Calculated properties

compound & symmetry & system & theory & remark & result \\
\hline
hexagonal NaGeAs & #186 & (10$\bar{1}$0) slab & r²SCAN & - & surface energy 0.62 J/m² \\
orthorhombic Ca$_2$LaAu$_3$ & #65 & (010) slab & RPBE & - & adsorption energy of N by RPBE 0.21 eV \\
rhombohedral FeSb$_2$Se$_4$ & #166 & (0001) slab & r²SCAN+rVV10 & - & ionization potential 4.86 eV \\
Zn7Mo6O24 & P-1 & - & r²SCAN+U & - & bulk modulus 49 GPa \\
orthorhombic LaCu$_5$Sn & #62 & (201) slab & r²SCAN & - & surface energy 1.31 J/m² \\
Bi8CoIn3Nb4O28 & P2 & - & HSE06 & - & theoretical band gap 3.66 eV \\
monoclinic Ir$_3$Si$_5$ & #14 & (10$\bar{1}$) slab & r²SCAN & - & work function 4.81 eV \\
hexagonal Sc$_5$Sb$_3$ & #193 & - & r²SCAN+rVV10 & - & density 5.41 g/cm³; cohesive energy 4.67 eV/atom; states at Fermi level 0.601 per eV per atom \\
CaNi2Sn & Pmma & - & r²SCAN & the magnetic order is undecided & largest atomic moment 0.08 μB; magnetisation 0.02 T; lead of parallel spins over the best other order 0.0 meV per magnetic atom \\
L12 HfAl3 & Pm-3m & - & r²SCAN & - & bulk modulus 113 GPa \\
cubic In$_{32}$BP$_{31}$ & #215 & - & r²SCANh & - & net magnetic moment 0.00 μB per atom \\
KGd(CO3)2 & C2/c & - & PBEsol ΔSCF, scaled to measurement & - & estimated energy of Ce³⁺'s lowest 4f-5d absorption 3.44 eV \\
YNi2Al3 & P6/mmm & - & r²SCAN & - & net magnetic moment 0.00 μB per atom \\
Ti7Nb(CO3)16 & P-1 & - & r²SCAN & - & density 2.70 g/cm³; energy above competing phases 58 meV/atom; cohesive energy 6.08 eV/atom; states at Fermi level 0.09 per eV per atom \\
K2Zn3O4 & C2/c & - & HSE06 & - & formation energy -1.45 eV per atom \\
rhombohedral Sc$_8$Ti$_9$RhB$_{36}$ & #166 & - & PBEsol & - & shear modulus 232 GPa; Young's modulus 523 GPa \\
monoclinic K$_3$CdB$_5$O$_{10}$ & #14 & - & r²SCAN & - & density 2.88 g/cm³; energy above competing phases 2 meV/atom; cohesive energy 5.72 eV/atom \\
Ti6O & P-31c & - & r²SCAN & - & surface energy of the lowest termination of the easiest face 2.05 J/m²; work function of the lowest termination of the easiest face 4.04 eV \\
Ta2ReB2 & P4/mbm & - & r²SCAN & - & volume 11.9 Å³ per atom \\
VCr & Pm-3m & no spin & r²SCAN & - & density 7.04 g/cm³; cohesive energy 4.03 eV/atom; states at Fermi level 0.935 per eV per atom \\
trigonal InGa$_5$N$_6$ & #156 & - & r²SCAN & - & theoretical least direct gap 1.70 eV \\
Mg2Rh3Si & Cmmm & - & r²SCAN & - & energy of the cheapest swap of two unlike atoms 0.16 eV \\
tetragonal BaPtAuSn$_2$ & #129 & (112) slab, slab: large & r²SCAN & - & adsorption energy of H by r2SCAN -0.18 eV; adsorption energy of S by r2SCAN -1.38 eV; adsorption energy of H less that of S by r2SCAN 1.20 eV \\
ilmenite-type MnSnO$_3$ & #148 & - & HSE06 & - & theoretical band gap 2.39 eV \\
rhombohedral LaGd$_2$Ni$_9$ & #166 & (0001) slab & r²SCAN & - & surface energy 1.60 J/m² \\
orthorhombic Ca$_3$Au$_3$In & #63 & (021) slab & r²SCAN & - & work function 2.85 eV \\
cubic Sr$_3$Nb$_4$O$_{12}$ & #229 & (100) slab & r²SCAN & - & adsorption energy of whole CH4 in r2SCAN -0.20 eV \\
orthorhombic La(CN$_2$)F & #63 & (110) slab & r²SCAN+rVV10 & - & surface energy 0.89 J/m² \\
orthorhombic ZrAgBe & #63 & - & r²SCAN & - & density 7.17 g/cm³; energy above competing phases -13 meV/atom; cohesive energy 4.30 eV/atom; states at Fermi level 0.56 per eV per atom \\
hexagonal Ti$_2$CBi & #194 & helium interstitial & r²SCAN & - & binding energy of one added He atom -3.14 eV; volume that one added He atom takes up 11.6 Å³; change of the cell's net moment with one He atom added 0.54 μB \\
tetragonal Cd$_2$AuAlS$_4$ & #121 & - & DD-RSH-CAM with spin-orbit coupling & - & theoretical excess of the least direct gap over the band gap by DD-RSH-CAM 0.01 eV \\
monoclinic Sr$_2$(O$_2$)F$_2$ & #12 & - & r²SCAN+rVV10 & - & density 4.44 g/cm³; energy above competing phases 24 meV/atom; cohesive energy 5.09 eV/atom \\